First-principles data

UPa$_2$Sb$_2$N$_3$ (P4/nmm) | DFT (r2SCAN) (remark: the magnetic order is undecided) | maximum local magnetic moment 1.54 μ_B | saturation magnetization 0.21 T | Fermi-level spin polarization magnitude 74 % | magnetic energy difference ΔE = E$_{other}$ − E$_{FM}$ (lowest-energy other order) 0.0 meV per magnetic atom
CoKO$_2$ (P4$_1$2$_1$2) | DFT (r2SCAN) | maximum local magnetic moment 2.53 μ_B | saturation magnetization 0.00 T | magnetic energy difference ΔE = E$_{other}$ − E$_{FM}$ (lowest-energy other order) -273 meV per magnetic atom
Ni2In-type CoMnSi (P6$_3$/mmc) | r2SCAN+rVV10 | maximum local magnetic moment 3.24 μ_B | saturation magnetization 0.00 T | Fermi-level spin polarization magnitude 0.0 % | magnetic energy difference ΔE = E$_{other}$ − E$_{FM}$ (lowest-energy other order) -27 meV per magnetic atom [measured: CoMnSi (Pnma): ordered moment 2.6 μB (for Mn, 4.2 K, neutron diffraction)]
PbFe2F6 (Fddd) | r2SCAN+U (remark: the magnetic order is undecided) | maximum local magnetic moment 3.48 μ_B | saturation magnetization 0.68 T | magnetic energy difference ΔE = E$_{other}$ − E$_{FM}$ (lowest-energy other order) 0.0 meV per magnetic atom
Ga$_4$Ti$_2$Ca (I4/mmm) | DFT (r2SCAN) (remark: the magnetic order is undecided) | maximum local magnetic moment 0.90 μ_B | saturation magnetization 0.23 T | Fermi-level spin polarization magnitude 15 % | magnetic energy difference ΔE = E$_{other}$ − E$_{FM}$ (lowest-energy other order) 2 meV per magnetic atom
CrMn$_3$O$_8$ (P$\bar{3}$m1) | r2SCAN+rVV10 | maximum local magnetic moment 2.42 μ_B | saturation magnetization 0.11 T
Ir$_4$U$_3$Ge$_4$ (Immm) | DFT (PBEsol) | maximum local magnetic moment 1.59 μ_B | saturation magnetization 0.00 T | Fermi-level spin polarization magnitude 0.0 % | magnetic energy difference ΔE = E$_{other}$ − E$_{FM}$ (lowest-energy other order) -10 meV per magnetic atom
FeCuRb$_2$Cl$_6$ (Fm$\bar{3}$m) | r2SCAN+rVV10 | maximum local magnetic moment 3.85 μ_B | saturation magnetization 0.00 T | magnetic energy difference ΔE = E$_{other}$ − E$_{FM}$ (lowest-energy other order) -74 meV per magnetic atom
Cr$_2$BaAs$_2$ (I4/mmm) | DFT (r2SCAN) | maximum local magnetic moment 3.17 μ_B | saturation magnetization 0.00 T | Fermi-level spin polarization magnitude 0.0 % | magnetic energy difference ΔE = E$_{other}$ − E$_{FM}$ (lowest-energy other order) -134 meV per magnetic atom [measured: ordered moment 1.88 μB (for Cr, at 2 K, by neutron diffraction, on a powder)]
VCuF$_8$ (C2/m) | r2SCAN+U | maximum local magnetic moment 1.16 μ_B | saturation magnetization 0.00 T | magnetic energy difference ΔE = E$_{other}$ − E$_{FM}$ (lowest-energy other order) -144 meV per magnetic atom
MoMnNiO$_6$ (P312) | r2SCAN+U | maximum local magnetic moment 2.53 μ_B | saturation magnetization 0.13 T | magnetic energy difference ΔE = E$_{other}$ − E$_{FM}$ (lowest-energy other order) -34.5 meV per magnetic atom
WOBr3 (P42/mnm) | r2SCAN+U+rVV10 | maximum local magnetic moment 0.42 μ_B | saturation magnetization 0.00 T | magnetic energy difference ΔE = E$_{other}$ − E$_{FM}$ (lowest-energy other order) -2 meV per magnetic atom
Na2Mn3Cl8 (R-3m) | r2SCAN+U (remark: the magnetic order is undecided) | maximum local magnetic moment 4.51 μ_B | saturation magnetization 0.00 T | magnetic energy difference ΔE = E$_{other}$ − E$_{FM}$ (lowest-energy other order) 0.0 meV per magnetic atom
RaV2F6 (P63/mmc) | r2SCAN+U | maximum local magnetic moment 2.17 μ_B | saturation magnetization 0.00 T | magnetic energy difference ΔE = E$_{other}$ − E$_{FM}$ (lowest-energy other order) -154 meV per magnetic atom
Co$_{13}$Ge$_3$ (Pm$\bar{3}$m) | DFT (r2SCAN) | maximum local magnetic moment 2.15 μ_B | saturation magnetization 1.40 T | Fermi-level spin polarization magnitude 49 % | magnetic energy difference ΔE = E$_{other}$ − E$_{FM}$ (lowest-energy other order) 43 meV per magnetic atom
FeSbO$_4$ (iron(III) antimonate) (I4$_1$md) | r2SCAN+U | maximum local magnetic moment 4.00 μ_B | saturation magnetization 0.00 T | magnetic energy difference ΔE = E$_{other}$ − E$_{FM}$ (lowest-energy other order) -102 meV per magnetic atom